| Compound | Symmetry | Method | Magnetic moment per atom [μB/atom] | expt. |
|---|---|---|---|---|
| MgFe$_{6}$Al$_{6}$ | #71 | r²SCAN | 0.00 | - |
| BaVOF$_{4}$ | #43 | r2SCAN+U | 0.14 | - |
| NaCuAlF6 | C2/c | r2SCAN+U | 0.11 | - |
| Fe$_{4}$Pd$_{5}$Au | #123 | r²SCAN | 1.43 | - |
| SrLa5Sn3 | P63/mcm | r²SCAN | 0.39 | - |
| CuCdF$_{4}$ | #140 | r2SCAN+U | 0.00 | - |
| RbScBr$_{3}$ | #194 | r2SCAN+rVV10 | 0.00 | - |
| BaMnGa$_{3}$ | #221 | r²SCAN | 0.00 | - |
| EuGaTeO$_{6}$ | #149 | r²SCAN | 0.67 | - |
| Sr3Cr2O8 | P-1 | r2SCAN+U | 0.15 | Sr3Cr2O8 (monoclinic, orbitally ordered, C2/c): saturation moment per atom = 0.1515 μB (single crystal, in a saturating field, 1.5 K, pulsed high-field magnetisation) |
| TlCuMnCl$_{6}$ | #5 | r2SCAN+U+rVV10 | 0.56 | - |
| TiV2Mo2 | Cmcm | r²SCAN | 0.05 | - |
| Sr$_{2}$RhRuO$_{6}$ | #12 | r²SCAN | 0.00 | - |
| Nb$_{5}$Te$_{8}$ | #12 | r2SCAN+rVV10 | 0.13 | - |
| Cs$_{2}$SrNpO$_{6}$ | #225 | r²SCAN | 0.10 | - |
| Sr2BiFeO5 | Cmc21 | r2SCAN+U | 0.00 | - |